DFT results

formula, symmetry, case, functional, remark, theoretical direct gap Eg^dir [eV], experiment
monoclinic In2Ag2GeSe6, "Cc, #9", geometry optimized at the r²SCAN+rVV10 level, G0W0 from HSE06, -, 1.73, "band gap 1.62 eV (100 K, optical absorption edge)"
tetragonal Ag5CsTe3, "P4_2/mnm, #136", -, r²SCAN0, -, 1.55, -
iseite (Mo3Mn2O8), -, -, PBE+D3, D3 may have made this false, 0.74, -
tetragonal EuLi2GeS4, "I-42m, #121", -, HSE06+D3, -, 2.07, -